DFT results

DFT (PBEsol) predicts that AgIr3 [P4/mmm, tetragonal] has an elastic stiffness constant C13 of 194.4 GPa, an elastic stiffness constant C33 of 360.6 GPa, an elastic stiffness constant C44 of 131.4 GPa, an isotropic Poisson ratio (VRH) of 0.287, a polycrystalline longitudinal sound velocity of 4.875 km/s and a transverse wave speed cT in a polycrystalline solid of 2.666 km/s.

DFT (PBEsol) predicts that NbTaC [P3m1, trigonal] has an elastic stiffness constant C13 of 138.9 GPa, an elastic stiffness constant C33 of 481.8 GPa, an elastic stiffness constant C44 of 103.7 GPa, an orientationally averaged unscreened plasma frequency of 3.000 eV, a basal-plane Drude plasma energy ħω_p of 2.905 eV and an ωp ∥ c of 3.182 eV.

DFT (PBEsol) gives wurtzite boron nitride an elastic stiffness constant C13 of 61.41 GPa, an elastic stiffness constant C33 of 1047 GPa, an elastic stiffness constant C44 of 332.9 GPa, an isotropic Poisson ratio (VRH) of 0.122, a Vickers hardness HV from an empirical formula of 58.73 GPa and a polycrystalline longitudinal sound velocity of 16.07 km/s. In the lab, it shows a Knoop hardness of 3400 kgf/mm² (wurtzite) and a longitudinal speed of sound of 16000 m/s, or 16 km/s (wurtzite, orientational average, inelastic X-ray scattering). In the lab, BN (cubic, F-43m) shows a Poisson's ratio of 0.15.

DFT (PBEsol) predicts that TaTiCN [P4/mmm, tetragonal] has an elastic stiffness constant C13 of 132.3 GPa, an elastic stiffness constant C33 of 715.9 GPa, an elastic stiffness constant C44 of 172.2 GPa, an orientationally averaged unscreened plasma frequency of 7.603 eV, a basal-plane Drude plasma energy ħω_p of 7.650 eV and an ωp ∥ c of 7.507 eV.

DFT (PBEsol) gives MgPb2S2Se [I4/mmm] an elastic stiffness constant C13 of 21.66 GPa, an elastic stiffness constant C33 of 121.8 GPa, an elastic stiffness constant C44 of 5.86 GPa and an isotropic Poisson ratio (VRH) of 0.338.

DFT (r2SCAN) gives VNbC [P3m1, trigonal] an elastic stiffness constant C13 of 123.4 GPa, an elastic stiffness constant C33 of 433.9 GPa, an elastic stiffness constant C44 of 70.00 GPa, an orientationally averaged unscreened plasma frequency of 2.788 eV, a basal-plane Drude plasma energy ħω_p of 2.683 eV and a directionally averaged resistivity–mean free path product of 24.09 10⁻¹⁶ Ω m².

DFT (PBE) predicts that BeZnS2 [P-4m2] has an elastic stiffness constant C13 of 60.27 GPa, an elastic stiffness constant C33 of 126.9 GPa, an elastic stiffness constant C44 of 58.96 GPa, an isotropic Poisson ratio (VRH) of 0.261, a polycrystalline longitudinal sound velocity of 6.506 km/s and a transverse wave speed cT in a polycrystalline solid of 3.699 km/s.

DFT (PBEsol) predicts that zinc silicon nitride [P3m1, trigonal] (-2% equibiaxial strain in (0001)) has an elastic stiffness constant C13 of 105.7 GPa, an elastic stiffness constant C33 of 446.6 GPa, an elastic stiffness constant C44 of 72.75 GPa, a strain energy of 11.81 meV/atom, a ⟨σ∥⟩ (tension positive) of -8.706 GPa and an isotropic Poisson ratio (VRH) of 0.295.

DFT (PBEsol) gives AlTaN2 [P3m1, trigonal] an elastic stiffness constant C13 of 163.3 GPa, an elastic stiffness constant C33 of 419.8 GPa, an elastic stiffness constant C44 of 46.30 GPa, an orientationally averaged unscreened plasma frequency of 3.617 eV, a basal-plane Drude plasma energy ħω_p of 3.546 eV and an ωp ∥ c of 3.756 eV.

DFT (r2SCAN) gives Sn2PtPd [P-3m1, trigonal] an elastic stiffness constant C13 of 92.26 GPa, an elastic stiffness constant C33 of 227.0 GPa, an elastic stiffness constant C44 of 61.54 GPa, an orientationally averaged unscreened plasma frequency of 7.240 eV, a basal-plane Drude plasma energy ħω_p of 8.028 eV and an ωp ∥ c of 5.324 eV.

DFT (PBEsol) gives ordered In0.5Al0.5N [R3m, rhombohedral] (+1.5% equibiaxial strain in (0001)) an elastic stiffness constant C13 of 80.14 GPa, an elastic stiffness constant C33 of 320.3 GPa, an elastic stiffness constant C44 of 63.52 GPa, a strain energy of 5.809 meV/atom, a ⟨σ∥⟩ (tension positive) of 4.769 GPa and an isotropic Poisson ratio (VRH) of 0.285.

DFT (PBEsol) gives hcp scandium [P6_3/mmc, hexagonal] (at p = 2 GPa) an elastic stiffness constant C13 of 34.92 GPa, an elastic stiffness constant C33 of 115.3 GPa, an elastic stiffness constant C44 of 34.34 GPa, an isotropic Poisson ratio (VRH) of 0.261, a polycrystalline longitudinal sound velocity of 5.877 km/s and a transverse wave speed cT in a polycrystalline solid of 3.343 km/s. When Sc (P63/mmc) at ambient pressure is measured, the C13 is 29.4 GPa (single crystal), the C33 is 106.2 GPa (single crystal, 300 K), the longitudinal speed of sound is 5.57 km/s and the transverse speed of sound is 3.07 km/s (polycrystal, transducer transit time). When Sc (α, P63/mmc) at ambient pressure is measured, the Poisson's ratio is 0.279. When Sc (α, hcp, P63/mmc) at ambient pressure is measured, the C44 is 27.7 GPa (300 K).

DFT (r2SCAN) gives CuRuTa2 [I4/mmm, tetragonal] an elastic stiffness constant C13 of 189.9 GPa, an elastic stiffness constant C33 of 338.3 GPa, an elastic stiffness constant C44 of 108.8 GPa, an orientationally averaged unscreened plasma frequency of 5.737 eV, a basal-plane Drude plasma energy ħω_p of 5.836 eV and an ωp ∥ c of 5.533 eV.

DFT (PBEsol) predicts that Cu2Ir [I4/mmm, tetragonal] has an elastic stiffness constant C13 of 195.2 GPa, an elastic stiffness constant C33 of 234.1 GPa, an elastic stiffness constant C44 of 121.8 GPa, an orientationally averaged unscreened plasma frequency of 6.545 eV, a basal-plane Drude plasma energy ħω_p of 7.580 eV and an ωp ∥ c of 3.686 eV.

DFT (PBEsol) gives hexagonal lithium phosphide [P6_3/mmc, hexagonal] an elastic stiffness constant C13 of 3.63 GPa, an elastic stiffness constant C33 of 106.3 GPa, an elastic stiffness constant C44 of 25.55 GPa, an isotropic Poisson ratio (VRH) of 0.164, a polycrystalline longitudinal sound velocity of 7.673 km/s and a transverse wave speed cT in a polycrystalline solid of 4.865 km/s.

DFT (PBEsol) gives RuHfN [P3m1, trigonal] an elastic stiffness constant C13 of 154.4 GPa, an elastic stiffness constant C33 of 375.3 GPa, an elastic stiffness constant C44 of 58.40 GPa, an orientationally averaged unscreened plasma frequency of 4.566 eV, a basal-plane Drude plasma energy ħω_p of 3.914 eV and an ωp ∥ c of 5.650 eV.

DFT (PBEsol) predicts that GaYN2 [P-4m2, tetragonal] has an elastic stiffness constant C13 of 119.7 GPa, an elastic stiffness constant C33 of 171.6 GPa, an elastic stiffness constant C44 of 27.00 GPa, an isotropic Poisson ratio (VRH) of 0.390, a polycrystalline longitudinal sound velocity of 5.817 km/s and a transverse wave speed cT in a polycrystalline solid of 2.473 km/s.

DFT (PBEsol) predicts that Zn2MgSe3 [I-4m2, tetragonal] has an elastic stiffness constant C13 of 49.08 GPa, an elastic stiffness constant C33 of 79.18 GPa, an elastic stiffness constant C44 of 30.03 GPa, an isotropic Poisson ratio (VRH) of 0.329, a polycrystalline longitudinal sound velocity of 4.394 km/s and a transverse wave speed cT in a polycrystalline solid of 2.217 km/s.

DFT (PBEsol) gives IrCuAl [P3m1] an elastic stiffness constant C13 of 119.3 GPa, an elastic stiffness constant C33 of 357.9 GPa, an elastic stiffness constant C44 of 62.66 GPa, an orientationally averaged unscreened plasma frequency of 5.614 eV, a basal-plane Drude plasma energy ħω_p of 5.902 eV and an ωp ∥ c of 4.989 eV.

DFT (PBEsol) predicts that GaAl3As4 [P-4m2] has an elastic stiffness constant C13 of 53.24 GPa, an elastic stiffness constant C33 of 107.9 GPa, an elastic stiffness constant C44 of 51.86 GPa, an isotropic Poisson ratio (VRH) of 0.263, a Vickers hardness HV from an empirical formula of 6.081 GPa and a polycrystalline longitudinal sound velocity of 5.538 km/s.

DFT (PBEsol) gives ZrAlCSi [P4/mmm, tetragonal] an elastic stiffness constant C13 of 44.00 GPa, an elastic stiffness constant C33 of 178.7 GPa, an elastic stiffness constant C44 of 1.25 GPa and an isotropic Poisson ratio (VRH) of 0.401.

DFT (PBEsol) gives AlCuAg [P3m1, trigonal] an elastic stiffness constant C13 of 79.42 GPa, an elastic stiffness constant C33 of 218.6 GPa, an elastic stiffness constant C44 of 36.51 GPa, an orientationally averaged unscreened plasma frequency of 7.625 eV, a basal-plane Drude plasma energy ħω_p of 7.364 eV and an ωp ∥ c of 8.121 eV.

DFT (PBE) gives indium [I4/mmm, tetragonal] an elastic stiffness constant C13 of 33.59 GPa, an elastic stiffness constant C33 of 39.54 GPa, an elastic stiffness constant C44 of 9.70 GPa, an orientationally averaged unscreened plasma frequency of 10.02 eV, a basal-plane Drude plasma energy ħω_p of 10.11 eV and an ωp ∥ c of 9.842 eV. As measured, it has a C13 of 40.5 GPa (single crystal, 293 K), a C33 of 44.4 GPa (single crystal, 293 K), a C44 of 6.55 GPa (single crystal, 293 K) and a plasma energy of 10.9 eV (unrestricted Drude plus two-Lorentz fit).

DFT (PBEsol) predicts that Al2ScYN4 [R-3m, rhombohedral] has an elastic stiffness constant C13 of 96.59 GPa, an elastic stiffness constant C33 of 463.3 GPa, an elastic stiffness constant C44 of 123.0 GPa, an isotropic Poisson ratio (VRH) of 0.251, a polycrystalline longitudinal sound velocity of 8.927 km/s and a transverse wave speed cT in a polycrystalline solid of 5.151 km/s.

DFT (PBEsol) gives AlB2-type scandium diboride [P6/mmm, hexagonal] an elastic stiffness constant C13 of 77.27 GPa, an elastic stiffness constant C33 of 381.4 GPa, an elastic stiffness constant C44 of 194.4 GPa, an isotropic Poisson ratio (VRH) of 0.122, a polycrystalline longitudinal sound velocity of 11.22 km/s and a transverse wave speed cT in a polycrystalline solid of 7.357 km/s.

DFT (PBEsol) predicts that VTiB2 [P4/mmm, tetragonal] has an elastic stiffness constant C13 of 69.27 GPa, an elastic stiffness constant C33 of 508.0 GPa, an elastic stiffness constant C44 of 83.28 GPa, an orientationally averaged unscreened plasma frequency of 5.957 eV, a basal-plane Drude plasma energy ħω_p of 5.933 eV and an ωp ∥ c of 6.006 eV.

DFT (PBEsol) gives PtCuAl [P3m1] an elastic stiffness constant C13 of 125.2 GPa, an elastic stiffness constant C33 of 311.1 GPa, an elastic stiffness constant C44 of 60.82 GPa, an orientationally averaged unscreened plasma frequency of 6.982 eV, a basal-plane Drude plasma energy ħω_p of 6.593 eV and an ωp ∥ c of 7.701 eV.

DFT (PBEsol) gives Ti2CN [P4/mmm] an elastic stiffness constant C13 of 126.6 GPa, an elastic stiffness constant C33 of 596.6 GPa, an elastic stiffness constant C44 of 199.4 GPa, an isotropic Poisson ratio (VRH) of 0.200, a polycrystalline longitudinal sound velocity of 10.39 km/s and a transverse wave speed cT in a polycrystalline solid of 6.362 km/s. Experimentally, Ti2CN (alloy, Fm-3m) has a Poisson's ratio of 0.17 (sound velocity).

DFT (PBEsol) gives PtAg [P4/mmm] an elastic stiffness constant C13 of 158.5 GPa, an elastic stiffness constant C33 of 229.9 GPa, an elastic stiffness constant C44 of 60.76 GPa, an orientationally averaged unscreened plasma frequency of 6.937 eV, a basal-plane Drude plasma energy ħω_p of 7.640 eV and an ωp ∥ c of 5.258 eV.

DFT (PBEsol) predicts that CdSrGe [P-6m2, hexagonal] has an elastic stiffness constant C13 of 21.78 GPa, an elastic stiffness constant C33 of 50.87 GPa, an elastic stiffness constant C44 of 22.36 GPa, an orientationally averaged unscreened plasma frequency of 3.067 eV, a basal-plane Drude plasma energy ħω_p of 3.210 eV and an ωp ∥ c of 2.759 eV.

DFT (PBEsol) predicts that cristobalite-type boron arsenate [I-4, tetragonal] (at p = 9 GPa) has an elastic stiffness constant C13 of 90.34 GPa, an elastic stiffness constant C33 of 153.8 GPa, an elastic stiffness constant C44 of 71.79 GPa, an isotropic Poisson ratio (VRH) of 0.279, a polycrystalline longitudinal sound velocity of 5.914 km/s and a transverse wave speed cT in a polycrystalline solid of 3.276 km/s.

DFT (PBEsol) gives ordered In0.25Al0.75P [I-42m, tetragonal] an elastic stiffness constant C13 of 63.04 GPa, an elastic stiffness constant C33 of 118.4 GPa, an elastic stiffness constant C44 of 54.87 GPa, an isotropic Poisson ratio (VRH) of 0.281, a Vickers hardness HV from an empirical formula of 6.339 GPa and a polycrystalline longitudinal sound velocity of 6.687 km/s.